Calculated properties

formula & space group & system & experiment & method & result \\
\hline
S2Se3TeZn6 & P3m1 & - & - & PET-MAD-S 1.6 (machine-learned potential) & formation energy per atom -0.8 eV/atom \\
Cr2In & I4/mmm & - & - & LDA+SOC & DOS within ~0.2 eV of EF 0.935 states/eV per atom; Fermi velocity averaged over the Fermi surface 2.789 10⁵ m/s \\
Fe5MnSe6 & P-3m1 & (0001) plane strained biaxially by +2.4%, remaining dimensions unchanged & - & LDA & net magnetization 0.5 μB per atom \\
Mg3SSeTe & P3m1 & - & - & PBEsol & average electron effective mass 0.22 m_e \\
cubic HfO2 & Fm-3m & - & HfO2 (monoclinic, P21/c): smallest direct gap = 5.61 eV (powder, 300 K, diffuse reflectance) & MS2 & calculated minimum vertical band gap 4.002 eV \\
Cu2InO4Sc & P2/m & (001) plane strained biaxially by -1% & - & revPBE & average electron effective mass 0.60 m_e \\
AlC2Zr & P4/mmm & - & - & PBE & volume per atom 12 A^3/atom \\
Cs6MnSb3 & P21/m & - & - & PBE & largest local magnetic moment (spin contribution) 3.810 μB \\